DFT (r2SCAN) predicts that matlockite-type BaFCl (P4/nmm) has a lattice constant a of 4.399 Å and a c lattice constant of 7.229 Å. Measurements on it find a = 4.416, c = 7.248 Å (diffraction).

PBE0@PBE predicts that the cubic CsO₄Cl(110) surface (film 8.6 angstroms in thickness) (remark: doubtful: the cell's symmetry or starting geometry may have kept it from a lower structure) has an EA of 1.06 eV.